compound  space group  case  theory  remark  result  observed
HfZr3O8  I-42m  Y substituting for Zr (site 1 of 2), 1 in 12  r2SCAN+D3(BJ)  doubtful: it includes the strain energy of another functional's geometry  energy of substitution 2.57 eV  -
IrO2 (iridium oxide)  P42/mnm  (100) facet, 9.1 Å slab  r2SCAN+rVV10  -  vacuum work function 6.15 eV  -
InSb (indium antimonide)  -  thin (110)-oriented layer, t ≈ 9 Å, outermost Sb atoms replaced with P  PBE+D3  -  E_vac − E_CBM 4.41 eV  -
alpha-GeSe  Pnma  nanosheet, 1L nanosheet  GGA-PBE  -  computed Eg 1.14 eV  GeSe (Pnma): band gap 1.26 eV (nanostructure, 4 layers, diffuse reflectance)
CoAl4 intermetallic  R-3m  (10-11) facet, 4.9 Å slab  SevenNet-l3i5 (machine-learned potential)  -  surface formation energy 1.13 J m⁻²  -
TiSnO4 (titanium tin oxide)  Cmmm  -  GGA-PBE  -  mean atomic volume 11.6 A^3/atom  -
hexagonal diamond (C)  -  -  LAK  -  computed minimum direct band gap 5.436 eV  C (diamond, Fd-3m): smallest direct gap 7.02 eV (single crystal, 295 K, type IIb, optical)
face-centered cubic Pt  -  -  CHGNet 0.3.0 (machine-learned potential)  -  polycrystalline P-wave velocity 3.639 km/s; polycrystalline transverse sound velocity 1.151 km/s; elastic Debye temperature θD 155.8 K  longitudinal speed of sound 3.96 km/s (polycrystal, 293 K), transverse speed of sound 1730 m/s (293 K), Debye temperature 240 K (compiled low-temperature limit)